First-principles data

Calculations on hexagonal CuCr5Ge3 in P63/mcm, #193 with GGA-PBE yield a largest atomic spin magnetic moment of 2.290 Bohr magnetons.

Calculations on ZnGeN2 in P-6m2 with PBE+D3(BJ) yield a mean atomic volume of 13.0 Å3/atom. As measured, ZnGeN2 (Pna21) has a volume of 11.40 Å³/atom (diffraction).

Calculations on tetragonal ordered RbMg0.5Zn0.5F3 in P4/mmm, #123 (+1.5% biaxial strain parallel to (001), zero out-of-plane strain) with GGA-PBEsol yield a computed lowest direct bandgap of 5.660 eV.

With optB88-vdW, we obtain for rock-salt NaBr an average electron effective mass of 0.32 m_0.

With PBE+U, we obtain for rhombohedral MnCd3MgO6 in R-3c, #167 a largest atomic spin magnetic moment of 3.120 Bohr magnetons.

Calculations on YScGaN3 in P3m1 (+1% uniaxial strain along [11-20]) with GGA-PBEsol (remark: doubtful) yield an average electron effective mass of 0.34 m_0.

With GGA-PBE, we obtain for monoclinic Zr5C2N3 in C2/m, #12 (uniaxial strain ∥ [100]: -0.75%) a computed band gap of 0.00 eV.

Calculations on tetragonal NaBrF in I4/mmm, #139 (at a pressure of 4.5 GPa) with rSCAN yield a computed band gap of 0.79 eV.

With GGA-PBE, we obtain for WZ AlAs a mean atomic volume of 23.6 Å3/atom. Measurements on AlAs (F-43m) find a volume of 22.67 Å³/atom (diffraction).

With HSE06@PBE, we obtain for orthorhombic ordered Mg0.5Zn0.5O in Pmn21, #31 (uniaxial strain ∥ [010]: -2%) a computed band gap of 3.57 eV. As measured, Mg0.5Zn0.5O (alloy) has a band gap of 4.5 eV (film, metastable solid solution).

Calculations on a sheet of WTe2 with r²SCAN yield an average in-plane Young's modulus Y2D of 91.34 N/m.

With r²SCAN, we obtain for orthorhombic ordered AlAs0.25Sb0.75 in Cmmm, #65 (at a pressure of 4 GPa) a mean atomic volume of 19.8 Å3/atom.

With revTPSS, we obtain for trigonal ordered Cd0.5Mg0.5S0.5Se0.5 in P3m1, #156 (-0.75% equibiaxial strain in (0001)) a mean atomic volume of 25.9 Å3/atom.

Calculations on trigonal Ga3Sc2AlN6 in P3m1, #156 (uniaxial strain ∥ [0001]: +2%) with GGA-PBE yield a mh* (harmonic average over directions) of 0.821 m_0.

With GGA-PBEsol, we obtain for trigonal ordered In0.5Al0.5Sb2N3 in P3m1, #156 an electronic DOS in a window of about ±0.4 eV centered on the Fermi energy of 0.341 states/eV per atom.

With r2SCAN+rVV10, we obtain for GaBPSb in R3m an electronic DOS in a window of about ±0.2 eV centered on the Fermi energy of 0.330 states/eV per atom.